Q: What does DFT-PBE give for a (11-20)-oriented surface of rhombohedral SnPb4SeTe4 (space group R3m) (d_slab = 6.9 Å)?
A: The electron affinity χ is 3.99 eV.

Q: What does DFT-PBE give for a (010)-oriented surface of monoclinic tantalum niobium oxide (TaNbO5) (space group P2_1/m) (d_slab = 5.7 Å)?
A: The electron affinity χ is 3.72 eV.

Q: What does DFT (LDA) give for a 2D sheet of orthorhombic Ge2SeS (space group Pmc2_1) (number of layers: 1)?
A: The electron affinity χ is 3.67 eV.

Q: What does DFT (LDA) give for the Te(Se) (q = 0) defect in a sheet of Sb2SeTe2 (supercell of 35 atoms) (remark: doubtful)?
A: The electron affinity χ is 4.65 eV.

Task: estimate the HSE06@PBE result for a (10-10)-oriented surface of trigonal potassium thallium chloride (KTlCl2) (space group P-3m1) (d_slab = 15.0 Å).
Answer: electron affinity χ 2.18 eV

Q: What does DFT-PBE give for a (11-20)-oriented surface of rhombohedral Al2AsSb (space group R3m) (d_slab = 6.3 Å)?
A: The electron affinity χ is 4.94 eV.

Q: What does DFT-PBE give for a (11-20)-oriented surface of rhombohedral indium gallium arsenide (In2Ga3As5) (space group R3m) (d_slab = 4.1 Å)?
A: The electron affinity χ is 3.48 eV.

Q: What does DFT-PBEsol give for the (010) surface of Mg4CdO5 (space group Immm) (6.5 Å film)?
A: The electron affinity χ is 2.82 eV.

Task: estimate the DFT-PBE result for a (11-20)-oriented surface of trigonal Pb3S2Se (space group P-3m1) (d_slab = 4.2 Å).
Answer: electron affinity χ 2.96 eV

Q: What does DFT-HSE06 give for a sheet of MnCrAl2O4Cl4 (space group Fmm2) (2 layers) (remark: doubtful)?
A: The electron affinity χ is 6.11 eV.

Task: estimate the HSE06@PBE result for a sheet of WMoTe2Se2.
Answer: electron affinity χ 3.21 eV

Task: estimate the revPBE+D3 result for a sheet of Ga8Se5S3 (space group Cm) (2 layers) (remark: doubtful).
Answer: electron affinity χ 3.55 eV

Task: estimate the HSE06@PBE result for the (11-20) surface of Cs2O (space group R-3m) (4.2 Å film).
Answer: electron affinity χ 1.19 eV
As measured, Cs2O (R-3m) has an electron affinity of 0.6 eV (n-type).

Q: What does DFT-PBEsol give for a (11-20)-oriented surface of hexagonal diamond silicon (space group P6_3/mmc) (film thickness: 3.8 Å, termination: H)?
A: The electron affinity χ is 2.65 eV.

Task: estimate the DFT (LDA) result for a (100)-oriented surface of orthorhombic manganese selenite (space group Pnma) (d_slab = 9.0 Å) (remark: not the ground state).
Answer: electron affinity χ 4.56 eV

Task: estimate the DFT-HSE06 result for a 2D sheet of trigonal ScGe2SbSe5 (space group P3m1) (number of layers: 1) (remark: doubtful).
Answer: electron affinity χ 4.06 eV

Task: estimate the DFT-PBE result for a (100)-oriented surface of orthorhombic cesium copper niobium selenide (Cs2CuNbSe4) (space group Fddd) (d_slab = 5.7 Å).
Answer: electron affinity χ 3.56 eV

Task: estimate the DFT-PBEsol result for a (101)-oriented surface of tetragonal bismuth oxysulfide (space group I4/mmm) (d_slab = 11.1 Å).
Answer: electron affinity χ 3.24 eV

Q: What does HSE06@PBE give for a (110)-oriented surface of rutile-type silica (d_slab = 6.0 Å)?
A: The electron affinity χ is 3.46 eV.
When SiO2 (amorphous) is measured, the electron affinity is 0.9 eV (300 K, approximate).

Q: What does HSE06@PBE give for a (10-10)-oriented surface of zinc oxide (d_slab = 8.5 Å)?
A: The electron affinity χ is 4.73 eV.
In experiments on it, the electron affinity is 4.6 eV ((10-10) face).

Q: What does vdW-DF-cx give for a 2D sheet of 3R-tungsten disulfide (space group R3m) (2 ML) (remark: doubtful)?
A: The electron affinity χ is 3.94 eV.

Q: What does DFT-r2SCAN give for a (110)-oriented surface of tetragonal cesium potassium fluoride (CsKF2) (space group P4/mmm) (d_slab = 8.6 Å)?
A: The electron affinity χ is 0.36 eV.

Q: What does DFT (LDA) give for the (110) surface of ZnTe (space group F-43m) (10.9 Å film)?
A: The electron affinity χ is 3.98 eV.
Experiment gives ZnTe (zincblende, F-43m) an electron affinity of 3.53 eV.

Task: estimate the DFT-PBEsol result for a (010)-oriented surface of orthorhombic indium gallium aluminum phosphide (InGaAlP3) (space group Imm2) (d_slab = 8.0 Å).
Answer: electron affinity χ 4.18 eV